First-principles data

PBEsol gives HfZr₂Si₃N₈ [P1, #1] a hole mass (harmonic mean over directions) of 1.524 m_e, a shear modulus (Hill average) of 72.68 GPa, a Young's modulus (Hill average) of 189.2 GPa, a highest zone-centre vibration of the computed cell of 890.0 cm⁻¹, an energy of mixing from Hf3Si3N8 and Zr3Si3N8 in the R3 structure of 0.272 meV/atom and a Poisson's ratio (Hill average) of 0.301.
PBE gives Ti2N2O [Cmc21] a bulk modulus of 101 GPa.
LDA predicts that an atomically thin sheet of Ti₂S₂Se [P3̄m1, #164] (2 monolayers) has a calculated band gap of 0.00 eV.
SevenNet-0 (machine-learned potential) gives Li₃AgC₂O₆ [P1, #1] a bulk modulus of 36 GPa.
PBEsol gives the (100) surface of LaCuSb2 [P4/nmm] (6.5 Å film) a surface energy of 0.97 J/m².
r2SCANh predicts that Fe_Cr in calcite-type CrBO₃ (1 of 8 replaced) (remark: doubtful) has a calculated widest gap near the Fermi level of 2.752 eV.
PBE predicts that the (001) surface of rock-salt SnAs [Fm-3m] (8.6 Å film) has a work function of 4.12 eV.
PBE gives Sc₃In₃AlGaN₈ [Cm, #8] a formation energy of -0.90 eV per atom.
r²SCAN predicts that the (11-20) surface of Be [P63/mmc] (3.4 Å film) has a density of states within about 0.2 eV of the Fermi level of 0.143 states/eV per atom.
PBEsol predicts that Al₃InC₂O₂ [P3m1, #156] has a formation energy of -0.83 eV per atom.
r²SCAN gives V_Si[0] in FeB-type ZrSi (supercell size: 32 atoms) a density of states within about 0.4 eV of the Fermi level of 0.427 states/eV per atom.
PET-OMAD-S (machine-learned potential) gives a monoclinic Ga₂S₃(010) slab [Cc, #9] (film thickness 12.6 Å) a surface energy of 0.48 J/m².
revPBE gives a Cu(110) slab (film thickness 6.3 Å) (remark: doubtful) a density of states within about 0.2 eV of the Fermi level of 0.345 states/eV per atom.
PBEsol gives Li₂AuGa [F4̄3m, #216] a lattice constant a of 6.172 Å. Experiment gives it a = 6.188 Å.
PBE predicts that a neutral Se vacancy in chalcopyrite CuInSe2 [I-42d] (32-atom cell, from the pure elements) has a formation energy of 1.89 eV.
PBE+D3(BJ) gives a neutral S-on-Sn antisite in NbSnS2Se2 [P3m1] (24-atom cell) a mean outward shift of the defect site's first shell of neighbours of -0.090 Å and a largest shift of a host atom of 0.112 Å.